Experiment gives CdO (Fm-3m) an optical gap of 2.29 eV (polycrystal, direct, Burstein-shifted, electron concentration 0.9 to 1.6e20 cm-3, photocurrent quantum yield spectra). Calculations on the (001) face of cadmium oxide (P4_2/mnm) (7.2 Å film) with r2SCAN meta-GGA yield a calculated band gap Eg of 0.89 eV.

With rigid-ion Morse (force field), we obtain for the (010) face of magnesium orthostannate (Pbam) (14.7 Å film) a γ_surf of 1.22 J/m^2.

Measurements on undoped AlN (wurtzite, P63mc) find a band gap of 6.2 eV (300 K, direct). With r2SCAN meta-GGA, we obtain for C on the N site (C_N) in 2H-aluminum nitride (25% C) a calculated largest eigenvalue gap in the neighborhood of the Fermi level of 2.919 eV and a calculated energy of the lowest unoccupied state relative to the highest occupied state of 0.000 eV.

Calculations on the (100) surface of ε-Ag3Sn (Pmmn) (12.2 Å film) with DFT (PBE) yield a γ_surf of 0.56 J/m^2.

With rev-vdW-DF2, we obtain for a neutral vacancy on the C sublattice (V_C) (site 1 of 5) in HfTa3WC5 (Cm) (30-atom cell, from the pure elements) (remark: doubtful: it includes the strain energy of another functional's geometry) an energy of formation of 1.09 eV.

Experiment gives Ga2O3 (C2/m) a = 12.214, b = 3.037, c = 5.798 Å (beta (monoclinic), on the paper's own axes) and a density of 5.96 g/cm³ (β). Calculations on beta-gallium oxide with DFT-LDA yield a unit-cell parameter a of 12.14 Å, a lattice parameter b of 3.020 Å, a unit-cell edge length c of 5.759 Å, a mass per unit volume of 6.069 g/cm³, a mean nearest-neighbor separation of 1.850 Å and a β (conventional cell) of 103.7 degrees.

Calculations on a two-dimensional (2D) nanosheet of ordered HfSSe0.5Te0.5 (Pm) (2 layers) with r2SCAN+D3(BJ) yield a conduction band minimum below the vacuum level of 4.88 eV.

In experiments on NiSi (Pnma), the work function is 4.7 eV. Calculations on the (100) face of MnP-type nickel monosilicide (Pnma) (5.1 Å film) with r2SCAN+rVV10 yield an electron work function of 5.02 eV.

With r2SCAN meta-GGA, we obtain for the (100) face of In2GaP3 (I-4m2) (6.1 Å film) (remark: doubtful: it includes the strain energy of another functional's geometry) a γ_surf of 0.81 J/m^2.

Calculations on a neutral Al-on-Mn antisite in Cu2Sb-type MnAlGe (P4/nmm) (24-atom cell) with DFT (PBEsol) yield an avg. 1NN radial relaxation around the defect (+ outward, − inward) of 0.039 Å and a max. displacement of host atoms of 0.155 Å.

Calculations on a neutral vacancy on the Te sublattice (V_Te) (next to 3 Sb and 3 Sn) in a sheet of SnBiSbTe4 (28-atom cell, from the pure elements) with DFT (PBEsol) yield an energy of formation of 1.97 eV.

With r2SCAN+D3(BJ), we obtain for a sheet of tetradymite-type Bi2SeTe2 (R-3m) (1 layer) a conduction band minimum below the vacuum level of 4.46 eV.